Q: What does r²SCAN give for B2 SrO?
A: The average volume per atom is 14.9 Å³/atom.
In experiments on SrO (Fm-3m), the volume is 17.01 Å³/atom (diffraction).

Task: estimate the r²SCAN result for Ba₄Zn₃Ga in Pmm2, no. 25.
Answer: average volume per atom 34.6 Å³/atom

Q: What does HSE give for ordered AgInTe₀.₅Se₁.₅ in C2, no. 5?
A: The average volume per atom is 29.6 Å³/atom.

Q: What does r2SCAN+rVV10 give for Ba₂PtZn in R3m, no. 160?
A: The average volume per atom is 36.7 Å³/atom.

Q: What does r2SCAN+rVV10 give for Fe₁₃Ge₂ in P1̄, no. 2?
A: The average volume per atom is 11.8 Å³/atom.

Task: estimate the r2SCAN+rVV10 result for Nb₈Fe in Fmmm, no. 69.
Answer: average volume per atom 17.1 Å³/atom

Q: What does r2SCAN+rVV10 give for ZnSb2F8 in C2/m?
A: The average volume per atom is 14.1 Å³/atom.

Q: What does r²SCAN give for La4RhO7 in C2/m?
A: The average volume per atom is 15.5 Å³/atom.

Q: What does r²SCAN give for Ca₂Au₆Ge₃ in R3̄c, no. 167?
A: The average volume per atom is 20.2 Å³/atom.

Task: estimate the r²SCAN result for Ir₂AuBe₃ in P4/mmm, no. 123.
Answer: average volume per atom 11.5 Å³/atom

Task: estimate the r²SCAN result for ζ-Mn₂N.
Answer: average volume per atom 11.1 Å³/atom

Q: What does r²SCAN give for Y3In2Ga3O12 in Ia-3d?
A: The average volume per atom is 12.5 Å³/atom.

Q: What does r²SCAN give for Ca₄Hg₃Bi in I4/mmm, no. 139?
A: The average volume per atom is 27.7 Å³/atom.

Task: estimate the r²SCAN result for Fe₅Ni₄ in I4/mmm, no. 139.
Answer: average volume per atom 11.3 Å³/atom

Q: What does r²SCAN give for spinel CoGa₂O₄?
A: The average volume per atom is 10.4 Å³/atom.

Q: What does r2SCAN+rVV10 give for La₄Ir₂I₃ in P3̄m1, no. 164?
A: The average volume per atom is 33.1 Å³/atom.

Q: What does r2SCAN+U give for FeV(PO4)2F2 in P-1?
A: The average volume per atom is 11.9 Å³/atom.

Q: What does GGA-PBEsol give for Ni6Si2B in P-62m?
A: The average volume per atom is 10.0 Å³/atom.
In the lab, it shows a volume of 10.38 Å³/atom (diffraction).

Task: estimate the r²SCAN result for CaCo₂As₂ in I4/mmm, no. 139.
Answer: average volume per atom 16.2 Å³/atom

Task: estimate the r²SCAN result for NbMoGaC in P6₃mc, no. 186.
Answer: average volume per atom 13.8 Å³/atom

Task: estimate the HSE result for InGeSe3 in P-31m.
Answer: average volume per atom 28.6 Å³/atom

Q: What does r2SCAN+rVV10 give for Sc₅Te₄ in I4/m, no. 87?
A: The average volume per atom is 26.8 Å³/atom.

Task: estimate the r2SCAN+U result for zircon-type TmVO₄.
Answer: average volume per atom 12.8 Å³/atom
In experiments on it, the volume is 12.66 Å³/atom (diffraction).

Q: What does r²SCAN give for hexagonal NbB₂?
A: The average volume per atom is 9.2 Å³/atom.

Q: What does r²SCAN give for TlNi₃O₆ in Cmcm, no. 63?
A: The average volume per atom is 13.1 Å³/atom.

Q: What does r2SCAN+U give for Fe₂O(PO₄) in Pnma, no. 62?
A: The average volume per atom is 11.2 Å³/atom.
When Fe2O(PO4) (I41/amd) is measured, the volume is 11.08 Å³/atom (293 K, diffraction).

Task: estimate the r²SCAN result for Li₄Ni₃Ti₃O₇(TeO₆)(TeO₃) in Cm, no. 8.
Answer: average volume per atom 10.7 Å³/atom

Q: What does r2SCAN+rVV10 give for Bi2InSe4 in R-3m?
A: The average volume per atom is 27.7 Å³/atom.

Task: estimate the r²SCAN result for LaPd₂Sb₂ in P4/nmm, no. 129.
Answer: average volume per atom 23.0 Å³/atom

Task: estimate the HSE result for tetragonal DyNbO₄.
Answer: average volume per atom 12.3 Å³/atom

Q: What does r2SCAN0 give for LuMoO₄ in P1̄, no. 2?
A: The average volume per atom is 12.4 Å³/atom.

Task: estimate the r2SCAN+rVV10 result for CdGe₂O₅ in P1̄, no. 2.
Answer: average volume per atom 11.1 Å³/atom